BiAl2Ti4 (I4/mmm, #139) was studied in r2SCAN meta-GGA, where its volume equals 17.9 Å³/atom.
NbKO3 (P4mm, #99) was studied in r²SCAN+rVV10, where its volume equals 12.8 Å³/atom. In the lab, it shows a volume of 12.98 Å³/atom (diffraction).